Calculated properties

* Ba$_{3}$As$_{2}$Sb (No. 189): B1WC computed VBM–CBM gap 0.88 eV
* ZrFe4Au (F-43m), -1.5% biaxial strain in the (001) plane, other dimensions held: r2SCAN average nearest-neighbor distance 2.560 angstrom, minimum first-shell distance around Au 2.854 angstrom, longest Au–neighbour distance in the first coordination sphere 2.990 angstrom
* CsK2TlCl4 (P2/m): HISS elastic-constant Debye temperature T$_{D}$ 161.5 K
* mercury magnesium zinc selenide (Hg$_{3}$Mg$_{2}$Zn$_{2}$Se$_{7}$) (No. 1): HSE06 heat of formation -0.78 eV per atom
* nickel cobalt sulfide (NiCoS$_{2}$) (No. 115), +1.5% uniaxial strain along [100], other dimensions held: optB88-vdW electronic density of states near the Fermi level (within about 0.4 eV) 1.041 states/eV per atom, largest single-site spin moment (m$_{max}$) 1.251 μ_B
* Pt-Ag compound Pt$_{2}$Ag$_{5}$ (No. 12): HSE06 heat of formation -0.01 eV per atom
* Ba2CuAgGe6 (Amm2): HSE06 volume per atom 22.1 Å³ per atom
* Y2Ru2Zn (Immm), +3.6% shear strain between [010] and [100]: PET-MAD-S 1.6 (machine-learned potential) lowest Γ-point phonon frequency excluding acoustic modes (imaginary reported as negative) 85.79 cm-1
* ordered Ge$_{0.8}$Si$_{0.2}$ (No. 139): SCAN+rVV10 volume per atom 18.0 Å³ per atom
* AlGa$_{4}$P$_{4}$As (No. 44), +1.6% biaxial strain in the (010) plane, other dimensions held: MACE-MPA-0 (machine-learned potential) E$_{strained}$ − E$_{unstrained}$ 6.399 meV/atom, average of the two in-plane principal stresses (tension taken as positive) 2.893 GPa
* magnesium oxide (MgO$_{2}$) (No. 205), -3% biaxial strain in the (001) plane: LAK computed VBM–CBM gap 4.80 eV [measured: MgO2 (Pa-3): optical gap = 4.41 eV (nanostructure, UV-Vis absorption)]
* YIn2Ga2 (I4/mmm): N12 volume per atom 23.1 Å³ per atom
* Al$_{4}$S$_{2}$Te$_{3}$Se (No. 1): r2SCAN mean high-frequency relative permittivity 5.684, zero-frequency electronic refractive index (directional average) 2.384
* Pt-Ag compound PtAg$_{3}$ (No. 12): r2SCAN+SOC heat of formation -0.01 eV per atom
* MgZnSe2 (P3m1), at 4.5 GPa: PBE0 computed VBM–CBM gap 3.65 eV
* titanium aluminum carbide (Ti$_{2}$AlC) (No. 166): LDA (remark: without LO-TO splitting) top zone-centre optical mode 679 cm-1
* Ti-Ag compound TiAg$_{2}$ (No. 65): rVV10 (remark: doubtful: it includes the strain energy of another functional's geometry) heat of formation 0.18 eV per atom
* scandium hafnium tantalum oxide (ScHfTaO$_{6}$) (No. 102): LDA (remark: doubtful) electron effective mass m* 1.40 mₑ
* Zr-Pt-In compound ZrPtIn (No. 189): HSE06 electronic density of states near the Fermi level (within about 0.2 eV) 0.202 states/eV per atom
* LaYCu2S4 (P-3m1), +1.5% biaxial strain in the (11-20) plane: PBEsol volume per atom 27.1 Å³ per atom
* Al$_{2}$SSe$_{2}$ (No. 8): PBEsol lowest Γ-point phonon frequency excluding acoustic modes (imaginary reported as negative) 51.00 cm-1
* MgSiO$_{3}$ (No. 11): rVV10 (remark: without LO-TO splitting) top zone-centre optical mode 988 cm-1 [measured: MgSiO3 (R-3): highest zone-centre phonon = 802 cm⁻¹ (powder, 293 K, Raman spectroscopy)]
* AcLaLi$_{4}$K$_{2}$As$_{4}$ (No. 12): PBEsol volume per atom 24.6 Å³ per atom
* Ti10CdIn (C2/m), -3% uniaxial strain along [100], other dimensions held: r2SCAN lowest Γ-point phonon frequency excluding acoustic modes (imaginary reported as negative) 81.57 cm-1
* MgSiPSb (No. 24), on the lattice of MgSiPAs: HSE06 (remark: without LO-TO splitting) top zone-centre optical mode 524 cm-1
* Cu-Sn compound Cu$_{5}$Sn$_{2}$ (No. 123): PBEsol electronic density of states near the Fermi level (within about 0.2 eV) 0.306 states/eV per atom
* rock salt ScN (No. 225), +3% biaxial strain in the (110) plane: HSE06 lowest Γ-point phonon frequency excluding acoustic modes (imaginary reported as negative) 219.6 cm-1
* titanium gold chloride (TiAuCl$_{6}$) (No. 2): MS0 electronic density of states near the Fermi level (within about 0.2 eV) 0.146 states/eV per atom, spin polarisation near the Fermi level 11.35 %, largest single-site spin moment (m$_{max}$) 0.364 μ_B
* In2GaAlAs4 (P3m1), on the lattice of In2GaAlP4: r2SCAN lowest Γ-point phonon frequency excluding acoustic modes (imaginary reported as negative) 26.96 cm-1
* magnesium cadmium zinc selenide (MgCd$_{2}$ZnSe$_{4}$) (No. 111): r2SCAN volume per atom 26.6 Å³ per atom
* GaAlBaSiSe$_{6}$ (No. 1): r2SCAN+D3(BJ)-ATM (remark: doubtful: it includes the strain energy of another functional's geometry) mixing energy relative to BaGa$_{2}$SiSe$_{6}$ and BaAl$_{2}$SiSe$_{6}$ in the P1 structure 1.203 meV/atom
* Ba-Zn compound BaZn (No. 221): LDA electronic density of states near the Fermi level (within about 0.4 eV) 0.837 states/eV per atom, orientationally averaged unscreened plasma frequency 5.907 eV, orientationally averaged ρλ figure of merit 11.60 10⁻¹⁶ Ω m²